HSE06+BSE gives Ca3SiO5 [P-43m] a refractive index at λ = 589 nm from the Bethe–Salpeter equation of 1.861. Experiment gives Ca3SiO5 (alite) a refractive index of 1.718 (at 589 nm).
HSE06+BSE predicts that rhombohedral LiInO2 [R3m] has a refractive index at λ = 589 nm from the Bethe–Salpeter equation of 2.077.
G0W0+BSE gives rhombohedral NaIO3 [R3m] a refractive index at λ = 589 nm from the Bethe–Salpeter equation of 1.934. In the lab, NaIO3 (orthorhombic, Pnma) shows a refractive index of 1.58 (at 589 nm, least principal value).
HSE06+BSE predicts that tetragonal ordered Hf0.25Zr0.75O2 [I-42m] has a refractive index at λ = 589 nm from the Bethe–Salpeter equation of 2.289.
HSE06+BSE predicts that monoclinic Li2In2S3Se [C2] has a refractive index at λ = 589 nm from the Bethe–Salpeter equation of 2.582.
HSE06+BSE predicts that tetragonal CaHN [I4mm] has a refractive index at λ = 589 nm from the Bethe–Salpeter equation of 2.272.
HSE06+BSE gives tetragonal SrPbCl4 [P4/mmm] (in the unit cell of BaPbCl4) a refractive index at λ = 589 nm from the Bethe–Salpeter equation of 2.140.
HSE06+BSE gives tetragonal Sr2F2ClBr [P4mm] (in the unit cell of Ba2F2ClBr) a refractive index at λ = 589 nm from the Bethe–Salpeter equation of 1.829.
HSE06+BSE predicts that rhombohedral In2ScAlO6 [R-3] has a refractive index at λ = 589 nm from the Bethe–Salpeter equation of 2.151.
HSE06+BSE predicts that trigonal Mg2SiO4 [P-3m1] has a refractive index at λ = 589 nm from the Bethe–Salpeter equation of 1.752. When Mg2SiO4 (forsterite) is measured, the refractive index is 1.67 (at 589 nm, single value for birefringent crystal).
HSE06+BSE gives trigonal Ba2SeH2 [P-3m1] a refractive index at λ = 589 nm from the Bethe–Salpeter equation of 2.391.
HSE06+BSE gives CdHfO3 [R-3] a refractive index at λ = 589 nm from the Bethe–Salpeter equation of 2.194.
G0W0+BSE gives trigonal Ba3HfZr2O9 [P-3m1] a refractive index at λ = 589 nm from the Bethe–Salpeter equation of 2.198.
HSE06+BSE predicts that cubic BAs [F-43m] (+2.25% shear, axes [110] and [001]) has a refractive index at λ = 589 nm from the Bethe–Salpeter equation of 3.358. Experiment gives unstrained BAs (zincblende, F-43m) a refractive index of 3.04 (at 908 nm).
HSE06+BSE predicts that rhombohedral CdHfN2 [R-3m] has a refractive index at λ = 589 nm from the Bethe–Salpeter equation of 3.090.
G0W0+BSE predicts that sinoite (Si2N2O) ((100)-plane biaxial strain: +0.8%) has a refractive index at λ = 589 nm from the Bethe–Salpeter equation of 1.850. Measurements on unstrained Si2N2O (Cmc21) find a refractive index of 1.855 (at 589 nm, middle principal value).